Calculated properties

## Mg24LuEu4 (I-43m)
PBE+U results
lattice constant a: 11.49 Å

## W2MoO9 (Cmmm), -2% uniaxial strain along [100]
DFT (PBE) results
lattice constant a: 7.310 Å
lattice constant b: 12.95 Å
lattice constant c: 3.833 Å
density: 5.562 g/cm³
mean distance to the nearest neighbour: 1.905 Å
shortest distance from Mo to its first shell of neighbours: 1.908 Å

## ThCr2Si2-type As₂BaPd₂, biaxially strained by +1.2% in the (001) plane
DFT (PBEsol) results
lattice constant a: 4.507 Å
lattice constant c: 10.31 Å
density: 7.927 g/cm³
mean distance to the nearest neighbour: 2.737 Å
shortest distance from As to its first shell of neighbours: 2.566 Å
strain normal to the (001) plane: -1.374 %
lab value: unstrained As2BaPd2 (ThCr2Si2-type tetragonal, I4/mmm): a = 4.489, c = 10.322 Å (single crystal, 300 K, powder X-ray diffraction)

## PtNi₃Si₄ (platinum nickel silicide) (Pmc2₁, orthorhombic), biaxially strained by +1.5% in the (001) plane
DFT (PBE) results
lattice constant a: 3.461 Å
lattice constant b: 11.70 Å
lattice constant c: 5.221 Å
density: 7.593 g/cm³
mean distance to the nearest neighbour: 2.328 Å
shortest distance from Pt to its first shell of neighbours: 2.391 Å